{"compound": "triclinic Co3RuNi4Si4", "space_group": "#2", "system": "(100) in-plane biaxial strain of +2%, no out-of-plane cell relaxation", "method": "r²SCAN+SOC", "electronic density of states near the Fermi level (within about 0.4 eV) [states/eV per atom]": 0.806}
{"compound": "tetragonal SrPbSe2", "space_group": "#123", "method": "DFT (r2SCAN)", "mh* (harmonic average over directions) [m_0]": 0.165}
{"compound": "cubic TiTa3", "space_group": "#225", "method": "DFT-PBEsol", "mean atomic volume [Å^3/atom]": 17}
{"compound": "rhombohedral CuSiO3", "space_group": "#148", "method": "DFT-PBEsol", "electronic density of states near the Fermi level (within about 0.2 eV) [states/eV per atom]": 0.541, "electron spin polarization in an energy window around EF [%]": -99.55, "maximum spin magnetic moment on a single atom [μB]": 0.620}
{"compound": "tetragonal In2SbAs", "space_group": "#115", "system": "+1% uniaxial deformation along [110], cell otherwise fixed", "method": "DFT (LDA)", "strain energy Es [meV per atom]": 0.632, "uniaxial stress (+ tensile, − compressive) [GPa]": 0.685}
{"compound": "Nb2Cu3", "space_group": "P4/nmm", "method": "MS-PBEl", "electronic density of states near the Fermi level (within about 0.2 eV) [states/eV per atom]": 0.787}
{"compound": "monoclinic MgGaSiN3", "space_group": "#9", "system": "-1% isotropic strain within the (001) plane", "method": "hybrid DFT (HSE06)", "mean atomic volume [Å^3/atom]": 11}
{"compound": "tetragonal HfMnPt2", "space_group": "#123", "method": "LDA (VWN)", "electronic density of states near the Fermi level (within about 0.2 eV) [states/eV per atom]": 0.590, "average Fermi velocity [10⁵ m/s]": 3.833, "electron spin polarization in an energy window around EF [%]": -69.71, "maximum spin magnetic moment on a single atom [μB]": 2.843}
{"compound": "cubic MnRhCoSi", "space_group": "#216", "system": "-2% isotropic strain within the (001) plane", "method": "WC", "electronic density of states near the Fermi level (within about 0.2 eV) [states/eV per atom]": 0.374, "average Fermi velocity [10⁵ m/s]": 4.522, "electron spin polarization in an energy window around EF [%]": 39.51, "maximum spin magnetic moment on a single atom [μB]": 3.199}
{"compound": "monoclinic TaSn2S2Se4", "space_group": "#12", "method": "rev-vdW-DF2", "formation enthalpy [eV per atom]": -0.5}
{"compound": "β-Ta2N", "system": "+2.4% uniaxial deformation along [1-100], cell otherwise fixed", "method": "optPBE-vdW", "electronic density of states near the Fermi level (within about 0.2 eV) [states/eV per atom]": 0.376, "strain energy Es [meV per atom]": 10.31, "uniaxial stress (+ tensile, − compressive) [GPa]": 10.12}
{"compound": "tetragonal Mg4BiSe2Cl", "space_group": "#139", "method": "rSCAN", "remark": "doubtful: it includes the strain energy of another functional's geometry", "formation enthalpy [eV per atom]": -1.1}
{"compound": "orthorhombic Li8ZrSnO8", "space_group": "#38", "method": "LDA+U", "mean atomic volume [Å^3/atom]": 10}
{"compound": "tetragonal Nb3P2", "space_group": "#127", "system": "lattice fixed to that of Nb3B2", "method": "DFT (LDA)", "electronic density of states near the Fermi level (within about 0.2 eV) [states/eV per atom]": 0.544}
{"compound": "A15 Cr3Ge", "system": "uniaxial [111] strain of -0.5%", "method": "AM05", "mean atomic volume [Å^3/atom]": 12}
{"compound": "layered hexagonal MgMoN2", "method": "hybrid DFT (HSE06)", "computed minimum vertical band gap [eV]": 2.457, "median of the optical transition energies [eV]": 6.261}
{"compound": "tetragonal Hf2Cu2GeSiSb2", "space_group": "#115", "method": "DFT-PBEsol", "computed band gap [eV]": 0.0}
{"compound": "monoclinic Al2Ge2O7", "space_group": "#15", "method": "hybrid DFT (HSE06)", "computed band gap [eV]": 5.6}
{"compound": "hexagonal LiO", "space_group": "#194", "system": "starting from the wurtzite structure", "method": "DFT-PBEsol", "electronic density of states near the Fermi level (within about 0.2 eV) [states/eV per atom]": 1.190, "structural energy difference relative to the P63/mmc form [meV per atom]": 545.1}
{"compound": "Nb3Ga4", "space_group": "Immm", "method": "DFT (r2SCAN)", "formation enthalpy [eV per atom]": -0.3}
{"compound": "orthorhombic ZnGaSnBi3", "space_group": "#44", "method": "hybrid DFT (HSE06)", "formation enthalpy [eV per atom]": 0.0}
{"compound": "Cd3PtGa3Ge2", "space_group": "P-62m", "method": "PET-MAD-S 1.6 (machine-learned potential)", "polycrystalline shear modulus in the Voigt-Reuss-Hill approximation [GPa]": 10.66, "E_VRH [GPa]": 30.50, "elastic stiffness coefficient c11 [GPa]": 83.12, "elastic stiffness coefficient c12 [GPa]": 69.73, "elastic stiffness coefficient c13 [GPa]": 64.76, "elastic stiffness coefficient c33 [GPa]": 105.6}
{"compound": "wurtzite ZnS", "space_group": "#186", "system": "[1-100], [11-20] shear strain component = +2.4%", "experimental value": "unstrained ZnS (P63mc): hole mass 1.4 m_e (along c, top)", "method": "DFT (r2SCAN)", "mh* (harmonic average over directions) [m_0]": 0.509, "strain energy Es [meV per atom]": 1.149, "shear stress [GPa]": 0.812}
{"compound": "trigonal RbPdAu3C6N6", "space_group": "#149", "system": "lattice fixed to that of KPdAu3C6N6", "method": "DFT (r2SCAN)", "computed band gap [eV]": 0.0}